Simulation summary

When ordered Cu2Al0.5In0.5S3 (space group Cm) (+2% axial strain in the [001] direction) is calculated with LDA, the calculated energy gap is 0.0 eV. We ran GGA-PBEsol on Ti2Fe2Ir2SnAl (space group P-4m2) (-3% strain along [110], no Poisson relaxation) and found that its DOS within ~0.2 eV of EF is 0.355 states/eV per atom, its spin polarization near the Fermi level is 66.43 %, its highest spin magnetic moment among all atomic sites is 0.567 μ_B, its strain energy per atom is 13.92 meV/atom and its uniaxial normal stress (compression negative) is -11.47 GPa. We ran HSE on BaAgZn2 (space group R-3m) and found that its volume per atom is 27 Å³ per atom. When K4TlInCl6 (space group C2/m) is calculated with HSE06+BSE, the binding energy of the lowest Q = 0 exciton is 1.025 eV, the energy of the lowest optically active exciton is 3.302 eV and the n at 589 nm including e–h interaction is 2.047. We ran GGA-PBEsol on Be2HgZn2Se5 (space group R3m) (+1.5% axial strain in the [11-20] direction) and found that its volume per atom is 21 Å³ per atom. When Au2GaGe2 (space group Cmc2_1) is calculated with SevenNet-l3i5 (machine-learned potential), the bulk elastic modulus is 64 GPa. When Pb2AuCuS2F2 (space group P-4m2) is calculated with HSE12, the calculated energy gap is 2.1 eV. We ran r²SCAN on BeSiN2 (beryllium silicon nitride) (space group Pca2_1) and found that its volume per atom is 9 Å³ per atom. Experimentally, BeSiN2 (Pna21) has a volume of 8.36 Å³/atom (diffraction).